Calculated properties

r2SCAN0 gives Ag5IO6 (R-3c) a volume per atom of 13.5 Å3/atom. In the lab, Ag5IO6 (R-3c) shows a volume of 13.63 Å³/atom (diffraction).

r2SCAN with spin-orbit coupling predicts that demicheleite-(Cl) (BiSCl) (Pnma) (on the r2SCAN+rVV10 structure) has a calculated bandgap energy of 1.51 eV. In experiments on it, the band gap is 1.9 eV (powder).